DFT-PBEsol predicts that Ta2WTiC4 [Amm2] has an E_f of -0.23 eV/atom.

DFT-PBEsol predicts that InGa2Sb3 [C2221] has an E_f of -0.10 eV/atom.

DFT-HSE06 gives NaAlPb2O6 [R3] an E_f of -1.47 eV/atom.

r2SCAN-L predicts that Ti4AgAl3 [I4/mmm] has an E_f of -0.30 eV/atom.

DFT-r2SCAN gives MgBeZn2O4 [P3m1] an E_f of -2.15 eV/atom.

r2SCAN+D3(BJ) predicts that Zn4SeS3Br4 [P1] has an E_f of -0.82 eV/atom.

RPA@r2SCAN predicts that AlB3P4 [Cm] has an E_f of -0.32 eV/atom.

DFT-r2SCAN gives Ba3SrZnAu [Pmm2] an E_f of -0.27 eV/atom.

DFT (LDA) gives B4CO4 [I-4] an E_f of -2.05 eV/atom.

DFT-r2SCAN predicts that FeNiZn2 [P4/mmm] has an E_f of -0.11 eV/atom.

LAK gives Cu3Au-type Pt3Sn an E_f of -0.34 eV/atom. In experiments on Pt3Sn (Pm-3m), the formation enthalpy is -200 kJ/mol (give or take 0.022, at 298 K, by direct calorimetry).

DFT-r2SCAN gives Sr4ZnTl [P4/mmm] an E_f of -0.25 eV/atom.

PBEsol+D3(BJ) gives silver bismuthate [C2/m] (remark: doubtful: it includes the strain energy of another functional's geometry) an E_f of -0.64 eV/atom.

DFT (LDA) predicts that HfS2BrCl [P1] (remark: doubtful: it includes the strain energy of another functional's geometry) has an E_f of -1.50 eV/atom.

BEEF-vdW gives Ag7Pt [Fm-3m] an E_f of -0.01 eV/atom.

DFT-r2SCAN gives ordered HgS0.25Se0.75 [Pmmm] an E_f of -0.11 eV/atom.

N12 predicts that Li2AlRhO4 [P2/m] has an E_f of -1.94 eV/atom.

DFT-PBEsol predicts that RaSrMgMoO6 [F-43m] has an E_f of -2.67 eV/atom.

rev-vdW-DF2 predicts that PbSi8C [R3m] (remark: doubtful: it includes the strain energy of another functional's geometry) has an E_f of 0.37 eV/atom.

DFT-HSE06 gives Ta4NbMo2 [Cmmm] an E_f of -0.01 eV/atom.

DFT (LDA) predicts that SbNS [P21/c] (remark: doubtful: it includes the strain energy of another functional's geometry) has an E_f of -0.08 eV/atom.

DFT-PBEsol predicts that NiS [F-43m] has an E_f of -0.40 eV/atom. As measured, NiS (millerite, R3m) has a formation enthalpy of -82 kJ/mol, or -0.425 eV/atom (298.15 K).

r2SCAN+D3(BJ)-ATM gives RbAlBrCl5 [P1] (remark: doubtful: it includes the strain energy of another functional's geometry) an E_f of -1.60 eV/atom.

DFT-PBEsol gives CuPt [Pmma] an E_f of -0.09 eV/atom.